Simulation summary

coesite (SiO2), rhenium incorporated on the silicon sublattice (site 2 of 2), 1 out of 8
functional: DFT (LDA)
net magnetic moment of the simulation cell (spin only): 1.001 μ_B
largest atomic spin magnetic moment: 0.739 μ_B

tetragonal In4SbSe3 (I4/mmm, tetragonal), neutral antimony antisite on the selenium site (site 2 of 2), 32-atom cell, chemical potentials of the pure elements
functional: WC
remark: doubtful: it includes the strain energy of another functional's geometry
E_f: 0.94 eV

BaPtAl2 (R3m), (11-20) surface, 8.7 Å film
functional: DFT-r2SCAN
surface energy σ: 0.86 J m-2

orthorhombic Fe14GaGe (Cmmm, orthorhombic), neutral iron vacancy (site 2 of 6), 32 atoms/cell
functional: DFT-r2SCAN
average nearest-neighbor outward relaxation at the defect site: -0.117 angstrom
maximum atomic displacement in the host lattice: 0.148 angstrom

monoclinic La4IrSe2S (P2/m, monoclinic), neutral selenium antisite on the sulfur site, 32-atom cell, chemical potentials of the pure elements
functional: DFT-PBEsol
E_f: 0.46 eV

tetragonal ordered Ga0.2Al0.8N (110) surface (I4/m, tetragonal), d_slab = 13.7 Å
functional: DFT-r2SCAN
ionization potential: 5.34 eV

orthorhombic AgGaPtO4 (Imma, orthorhombic)
functional: DFT (LDA)
theoretical largest gap near EF: 0.733 eV
theoretical energy separation between the highest filled and lowest empty states: 0.733 eV

Cd3Zn2S3Te2 (Cm), Ga substituting for Cd (site 3 of 3), 1 in 9
functional: LAK
remark: doubtful: the moment doesn't fit the electron count, so bands are partly filled on this k-mesh
theoretical energy separation between the highest filled and lowest empty states: 0.000 eV

orthorhombic BaSrPt2Pb6 (Amm2, orthorhombic)
functional: DFT-r2SCAN
E_form: -0.53 eV/atom

cubic GdIr2 (Fd-3m, cubic)
functional: r2SCAN+SOC
DOS near EF (about ±0.4 eV): 0.720 states/eV per atom
largest atomic spin magnetic moment: 6.809 μ_B
maximum absolute site-resolved orbital moment m_orb: 0.052 μ_B

trigonal YSc3Zn8 (P3m1, trigonal), neutral zinc vacancy (site 2 of 4), 36 atoms/cell
functional: DFT-PBEsol
DOS near EF (about ±0.4 eV): 0.827 states/eV per atom

CaBi2O4 (Fdd2), (010) surface, 11.9 Å film
functional: DFT (LDA)
electron affinity: 2.45 eV

trigonal La6IrTe2 (P31m, trigonal)
functional: optPBE-vdW
DOS near EF (about ±0.4 eV): 1.104 states/eV per atom

rhombohedral Cd3ZnSTe3 (11-20) surface (R3m, rhombohedral), d_slab = 6.6 Å
functional: DFT-r2SCAN
surface energy σ: 0.30 J m-2

rhombohedral AuCrTe2 (11-20) surface (R-3m, rhombohedral), d_slab = 5.9 Å
functional: HSE12s
magnetic moment: 0.75 μ_B/atom

orthorhombic Y3AlN (110) surface (Cmcm, orthorhombic), d_slab = 10.2 Å
functional: r2SCAN+SOC
remark: doubtful: it includes the strain energy of another functional's geometry
surface energy σ: 1.14 J m-2

hexagonal NbMoRuC (11-20) surface (P-6m2, hexagonal), d_slab = 7.5 Å
functional: DFT-r2SCAN
DOS near EF (about ±0.2 eV): 0.670 states/eV per atom

hexagonal Sc6MnAs2 (P-62m, hexagonal)
functional: r2SCAN+rVV10
E_form: -0.75 eV/atom

tetragonal Y2MnNi4P3 (P-4m2, tetragonal), neutral nickel vacancy (site 2 of 3), 40-atom cell, chemical potentials of the pure elements
functional: r2SCAN+rVV10
remark: doubtful: it includes the strain energy of another functional's geometry
E_f: 1.11 eV

monoclinic La3SnO3 (C2/m, monoclinic)
functional: r2SCAN+SOC
remark: doubtful: the average over energy may be far from the value at the Fermi level itself, and can even change the other way
DOS near EF (about ±0.4 eV): 0.208 states/eV per atom

monoclinic TaNi6Cu5 (P2/m, monoclinic)
functional: EAM (force field)
G_VRH: 74.09 GPa
Hill Young's modulus EH: 192.8 GPa
νH: 0.301
longitudinal wave velocity of the polycrystalline aggregate: 5.061 km/s
polycrystalline transverse sound velocity: 2.702 km/s
Debye temperature (elastic): 396.9 K

tetragonal InBi (P4/nmm, tetragonal), rhenium incorporated on the indium sublattice, Re doping level: 25%
functional: DFT-HSE06
DOS near EF (about ±0.4 eV): 0.498 states/eV per atom

Cd2Hg4Zn6Te5Se7 (C2)
functional: DFT-r2SCAN
V/N: 28.2 Å3/atom

rhombohedral Ca4Pt3 (R-3m, rhombohedral)
functional: DFT-PBEsol
E_form: -0.78 eV/atom

orthorhombic In6P5As (Pmm2, orthorhombic), aluminum incorporated on the indium sublattice (site 4 of 4), 1 out of 12
functional: DFT-PBEsol
substitutional energy: -0.62 eV

hexagonal ZrCrAlC (11-20) surface (P-6m2, hexagonal), d_slab = 7.7 Å
functional: MACE-MPA-0 (machine-learned potential)
surface energy σ: 1.77 J m-2

triclinic As2Te3 (P-1, triclinic), phosphorus incorporated on the tellurium sublattice (6-fold site), 1 out of 21
functional: HSE06+D3(BJ)
theoretical largest gap near EF: 0.585 eV
theoretical energy separation between the highest filled and lowest empty states: 0.000 eV
expt.: undoped As2Te3 (C2/m): band gap 1.0 eV (298 K)

Sc3ZrGe2C2 (P3m1)
functional: SG4
DOS near EF (about ±0.4 eV): 0.298 states/eV per atom

hexagonal TaW4N5 (P-6m2, hexagonal), neutral tungsten vacancy (site 2 of 2), 40 atoms/cell
functional: DFT-r2SCAN
average nearest-neighbor outward relaxation at the defect site: 0.020 angstrom
maximum atomic displacement in the host lattice: 0.170 angstrom

6H-PbI2 (P3m1), sheet, 1 layer
functional: rev-vdW-DF2
theoretical band gap: 2.53 eV
expt.: PbI2 (R-3m): band gap 2.98 eV (film, 1 layer, scanning tunnelling spectroscopy)

Al6TeSe5, sheet
functional: DFT-PBEsol
ionization potential: 5.12 eV

rhombohedral SnS2 (R-3m, rhombohedral), nanosheet, 2-layer
functional: r2SCAN+D3(BJ)
mh* (harmonic average over directions): 0.462 m_e